Simulation summary

Si-site B (B$_\text{Si}$) in gittinsite (CaZrSi$_2$O$_7$) (1/6 substitution) was studied in DFT-HSE06, where its calculated largest eigenvalue gap in the neighborhood of the Fermi level equals 3.947 eV, its calculated energy gap between occupied and unoccupied states equals 2.248 eV, its net spin magnetization integrated over the cell equals 1 Bohr magnetons and its maximum local spin moment equals 0.682 Bohr magnetons.
SrMn2F6 (C2/m) was studied in DFT-r2SCAN (remark: not the ground state), where its calculated largest eigenvalue gap in the neighborhood of the Fermi level equals 2.613 eV and its calculated energy gap between occupied and unoccupied states equals 2.613 eV.
Nb-site Mg (Mg$_\text{Nb}$) in fergusonite gadolinium orthoniobate (1/4 substitution) was studied in DFT-HSE06, where its calculated largest eigenvalue gap in the neighborhood of the Fermi level equals 2.747 eV, its calculated energy gap between occupied and unoccupied states equals 0.292 eV, its net spin magnetization integrated over the cell equals 25 Bohr magnetons and its maximum local spin moment equals 6.950 Bohr magnetons. As measured, GdNbO4 (C2/c) has an optical gap of 4.93 eV (from a fit that allows for excitons, at an unstated temperature, by diffuse reflectance, on a powder).
Within DFT-HSE06, orthorhombic LiBeSb (Cmc2$_1$, orthorhombic) is found to have a calculated largest eigenvalue gap in the neighborhood of the Fermi level of 1.322 eV and a calculated energy gap between occupied and unoccupied states of 1.322 eV.
Within B3PW91, Al-site Zn (Zn$_\text{Al}$) (site 1 of 4) in tetragonal Al$_7$PSb$_6$ (I-4m2, tetragonal) (1/14 substitution) is found to have a calculated largest eigenvalue gap in the neighborhood of the Fermi level of 1.075 eV and a calculated energy gap between occupied and unoccupied states of 0.000 eV.
Within HSE06+D3(BJ), TaCl4 (C2/m) is found to have a calculated largest eigenvalue gap in the neighborhood of the Fermi level of 2.143 eV and a calculated energy gap between occupied and unoccupied states of 2.143 eV.
monoclinic GaAl$_2$PSb$_2$ (Cm, monoclinic) was studied in DFT-HSE06, where its calculated largest eigenvalue gap in the neighborhood of the Fermi level equals 1.361 eV and its calculated energy gap between occupied and unoccupied states equals 1.361 eV.
Within DFT-PBEsol, Al substituting for Mg (site 3 of 3) in Mg3Cd2Zn2O7 (Cm) (1 in 9) is found to have a calculated largest eigenvalue gap in the neighborhood of the Fermi level of 0.745 eV and a calculated energy gap between occupied and unoccupied states of 0.000 eV.